Simulation summary

LaTiNO2 in I212121, no. 24 by r2SCAN+rVV10 → volume 12.2 Å³ per atom
Zr4Ti2NbBi intermetallic in Amm2, no. 38 by HSE12s → volume 21.2 Å³ per atom
trizinc dinitride in C2/m, no. 12 by GGA-PBEsol → volume 10.8 Å³ per atom
tantalum niobium tungsten carbide TaNb6WC4 in P3m1, no. 156, biaxial ε∥ = +1%, (0001) plane by CHGNet 0.3.0 (machine-learned potential) → volume 14.1 Å³ per atom
YWN3 in P21/m by SevenNet-l3i5 (machine-learned potential) → volume 15.5 Å³ per atom
magnesium cadmium tin oxide MgCd2SnO4 in Imm2, no. 44 by rev-vdW-DF2 → volume 16.6 Å³ per atom
TaMoRh2 in P4/mmm by GGA-PBEsol → volume 14.8 Å³ per atom
MgIr2Ga2 intermetallic in P4/mbm, no. 127, pressure: 6 GPa by optB88-vdW → volume 15.0 Å³ per atom
Co6Pd2FeNi intermetallic in Amm2, no. 38 by r²SCAN → volume 11.8 Å³ per atom
NbWFe2Co8 intermetallic in P-4m2, no. 115, biaxial ε∥ = +1.5%, (100) plane by GGA-PBEsol → volume 11.6 Å³ per atom
trinickel tetrasulfide in R-3m, no. 166 by vdW-DF2 → volume 17.4 Å³ per atom [expt.: Ni3S4 (Fd-3m): volume = 15.10 Å³/atom (diffraction)]
MgAs2O6 in P-421m, no. 113 by SevenNet-0 (machine-learned potential) → volume 10.2 Å³ per atom
La2Cu2Au3 intermetallic in C2/m, no. 12, pressure: 3 GPa by SG4 → volume 19.5 Å³ per atom
C5H6N2O4 in P-1, no. 2, biaxial ε∥ = +1%, (010) plane by r2SCAN+D3(BJ)-ATM → volume 9.4 Å³ per atom [expt.: unstrained C5H6N2O4 (P-1): volume = 9.88 Å³/atom (293 K, diffraction)]
MoRhNiAg intermetallic in P4mm, no. 99 by GGA-PBEsol → volume 13.8 Å³ per atom
TiNiCo6 intermetallic in I4/mmm, no. 139 by SevenNet-0 (machine-learned potential) → volume 11.3 Å³ per atom
Pd7Pb intermetallic in Fm-3m, no. 225, pressure: 8 GPa by r2SCAN+SOC → volume 15.2 Å³ per atom
SrLa2TiO6 in R-3 by GGA-PBEsol → volume 14.5 Å³ per atom
C22F14 in P21/c, -3% biaxial strain in the (010) plane by PET-MAD-S 1.6+D3(BJ) (machine-learned potential) → volume 10.9 Å³ per atom [expt.: unstrained C22F14 (P21/c): volume = 11.07 Å³/atom (173 K, diffraction)]
indium gallium magnesium oxide InGaMgO4 in R3m, no. 160 by GGA-PBEsol → volume 11.7 Å³ per atom
Al5PAs3Sb in C222, no. 21, ordered, space group C2, 40% unlike pairs by PBEsol+D3(BJ) → volume 22.9 Å³ per atom
Ba2MnP2O8 in C2/m, no. 12, biaxial ε∥ = -0.8%, (001) plane by r²SCAN → volume 16.3 Å³ per atom [expt.: unstrained Ba2MnP2O8 (P21/c): volume = 14.89 Å³/atom (diffraction)]
V8CrW in C2/m by r²SCAN → volume 13.3 Å³ per atom
GaBNAs in Cmm2 by r2SCAN+D3(BJ) → volume 17.6 Å³ per atom
MgHg3SeSTe2 in Cm, no. 8 by MS-B86bl → volume 30.9 Å³ per atom
NbNi3 in Pmmn by r2SCAN+rVV10 → volume 11.9 Å³ per atom [expt.: volume = 12.32 Å³/atom (diffraction)]
Ta5Nb2 intermetallic in I4/mmm, no. 139 by r²SCAN → volume 18.1 Å³ per atom
ordered FeAl1.5Ga0.5 in Fd-3m, no. 227 by HISS → volume 13.0 Å³ per atom
zirconium chromium antimonide ZrCrSb in Pnma, no. 62 by r²SCAN → volume 20.0 Å³ per atom
HfSTe in F-43m, no. 216 by PBEsol0 → volume 27.3 Å³ per atom
SnO in Cmce by rev-vdW-DF2 → volume 18.0 Å³ per atom [expt.: SnO (P4/nmm): volume = 17.48 Å³/atom (diffraction)]
Si5Ge6C in Pm, no. 6, pressure: 3 GPa by PET-OMAD-S (machine-learned potential) → volume 18.8 Å³ per atom